According to r²SCAN, Sr2SbF (space group I-42d) has a volume of 29 Å³/atom.
According to r²SCAN, monoclinic CaAg2HfO4 (calcium silver hafnium oxide) (space group P2) has a volume of 15 Å³/atom.
According to r²SCAN, cubic SrCaO2 (strontium calcium oxide) (space group Fd-3m) has a volume of 15 Å³/atom.
According to r2SCAN+rVV10, trigonal SnS3 (tin sulfide) (space group P-3) has a volume of 24 Å³/atom.
At the r2SCAN+rVV10 level, Ag2Hg2GeO5 (space group P21) shows a volume of 15 Å³/atom.
At the r2SCAN+rVV10 level, ZnGa2HfS6 (space group C2/m) shows a volume of 22 Å³/atom.
According to r2SCAN+U, Mn4GaGeW2O12 (space group P-1) has a volume of 10 Å³/atom.
According to r²SCAN, triclinic Sr2MnOS3 (space group P1) has a volume of 22 Å³/atom.
At the r²SCAN level, monoclinic intermetallic MgTa2Mn (space group C2/m) shows a volume of 17 Å³/atom.
According to r²SCAN, orthorhombic HfMnNiZn2Ge4 (space group Pmm2) has a volume of 17 Å³/atom.
According to r²SCAN, orthorhombic Mn2Ga6P (manganese gallium phosphide) (space group P2221) has a volume of 17 Å³/atom.
At the r2SCAN+U level, rhombohedral Fe2ScMoO6 (iron scandium molybdenum oxide) (space group R3) shows a volume of 11 Å³/atom.
According to r2SCAN+rVV10, GeMo2O7 (space group P21/c) has a volume of 11 Å³/atom.
According to r²SCAN, ZrSi2N4 (space group Cc) has a volume of 12 Å³/atom.
According to r2SCAN+U, triclinic LaMnRhO4 (lanthanum manganese rhodium oxide) (space group P-1) has a volume of 12 Å³/atom.
At the r²SCAN level, triclinic Be4Si3CN8 (space group P1) shows a volume of 8 Å³/atom.
According to HSE, rhombohedral Ba2Ni2O5 (barium nickel oxide) (space group R-3m) has a volume of 16 Å³/atom.
According to r2SCAN+rVV10, rhombohedral ZrNb2O5 (zirconium niobium oxide) (space group R-3) has a volume of 13 Å³/atom.
According to HSE, orthorhombic Ba(VO)2F8·H2O (space group Fdd2) has a volume of 20 Å³/atom.
According to r2SCAN+rVV10, MoSe (space group Pmm2) has a volume of 20 Å³/atom.
At the r2SCAN+U level, rhombohedral NiIn3O6 (nickel indium oxide) (space group R3) shows a volume of 12 Å³/atom.
According to r²SCAN, B2 RuAl (space group Pm-3m) has a volume of 13 Å³/atom. Experimentally, RuAl (Pm-3m) has a volume of 13.39 Å³/atom (diffraction).
According to r²SCAN, CaAlIO6 (space group P312) has a volume of 12 Å³/atom.
According to r²SCAN, orthorhombic InGaO2 (indium gallium oxide) (space group Pbca) has a volume of 15 Å³/atom.
According to r²SCAN, orthorhombic ZnInGeN3 (space group Pna21) has a volume of 13 Å³/atom.
At the r2SCAN+U level, Fe3ScO6 (space group P21) shows a volume of 11 Å³/atom.
According to r²SCAN, cubic Fe12ThO20 (iron thorium oxide) (space group F23) has a volume of 14 Å³/atom.
At the r2SCAN+U+rVV10 level, orthorhombic CoSn2O6 (cobalt tin oxide) (space group Pbcn) shows a volume of 11 Å³/atom.
At the r2SCAN+rVV10 level, trigonal GaGeBi2 (space group P3) shows a volume of 31 Å³/atom.
At the r2SCAN+rVV10 level, InSe (space group P42/m) shows a volume of 36 Å³/atom.
At the r²SCAN level, tetragonal Ba3BiSnO4 (barium bismuth tin oxide) (space group P4/nmm) shows a volume of 22 Å³/atom.
According to r2SCAN+rVV10, Ca6Si2N (space group Fm-3m) has a volume of 24 Å³/atom.